DFT results

[DD-RSH-CAM] TiO2-B: theoretical widest DOS gap near the Fermi level EF = 5.600 eV, theoretical E_gap (HOMO-LUMO) = 5.600 eV; vs observed: band gap 3.0 eV (TiO2 (B), n-type)
[vdW-DF-cx] Mg3Pb12Te2S10Se3 [P1], far pair: theoretical widest DOS gap near the Fermi level EF = 0.569 eV, theoretical E_gap (HOMO-LUMO) = 0.569 eV
[DD-r²SCANH] FrPbF3 [R3c], indium dopant on a lead site, sublattice concentration 1/6 (remark: doubtful): theoretical widest DOS gap near the Fermi level EF = 2.532 eV
[GW (G0W0@r²SCAN)] GeS2 [I-42d], titanium dopant on a germanium site, sublattice concentration 1/10: theoretical widest DOS gap near the Fermi level EF = 3.381 eV, theoretical E_gap (HOMO-LUMO) = 3.381 eV; vs observed: undoped GeS2 (phase not stated): band gap 3.4 eV
[DFT-LDA] Sr2AlNbO6 [Fm-3m], Bi substituting for Nb, 1 in 4: theoretical widest DOS gap near the Fermi level EF = 2.192 eV, theoretical E_gap (HOMO-LUMO) = 2.192 eV
[HSE06 hybrid DFT] B-type Gd2O3, barium dopant on a gadolinium site (site 2 of 3), sublattice concentration 1/12: theoretical widest DOS gap near the Fermi level EF = 3.200 eV, theoretical E_gap (HOMO-LUMO) = 1.824 eV, net magnetic moment of the simulation cell (spin only) = 76 Bohr magnetons, largest on-site spin moment = 6.936 Bohr magnetons; vs observed: Gd2O3 (C2/m): optical gap 5.1 eV (roughly, at an unstated temperature, by electron energy-loss spectroscopy, on a thinned polycrystal)
[r2SCAN meta-GGA] Ba2OTe [P4/nmm]: theoretical widest DOS gap near the Fermi level EF = 2.187 eV, theoretical E_gap (HOMO-LUMO) = 2.187 eV; vs observed: optical gap 3.0 eV (approximate value)
[GGA-PBEsol] Mg2Zn4S3Se3 [Cm], neutral sulfur-on-selenium antisite (next to 4 Zn), simulation box of 48 atoms: theoretical widest DOS gap near the Fermi level EF = 1.789 eV, theoretical E_gap (HOMO-LUMO) = 1.789 eV